Computed values

Mg1 O4 Te1 in P2/c, #13 / G0W0 with spin-orbit coupling / theoretical energy band gap 4.6 eV
ordered Hg0.2Cd0.8Te in I-4, #82 / HSE / theoretical energy band gap 1.2 eV [experiment: Hg0.2Cd0.8Te (alloy, F-43m): band gap 1.05 eV (300 K, optical transmission)]
Br5 Ca4 P1 in C2/m, #12 / HSE / theoretical energy band gap 2.9 eV
monoclinic ZrO2 / PBE0 / theoretical energy band gap 6.0 eV [experiment: band gap 5.3 eV]
Ca1 Ge1 Se2 in R-3m, #166 / HSE / theoretical energy band gap 1.9 eV
Cu2GeO3 in Cmc21 / HSE / theoretical energy band gap 1.9 eV
orthorhombic La2TiO5 / an optimally tuned hybrid with spin-orbit coupling / theoretical energy band gap 5.8 eV
O6 Sn1 Ti2 in P-31m, #162 / r2SCANh / theoretical energy band gap 3.3 eV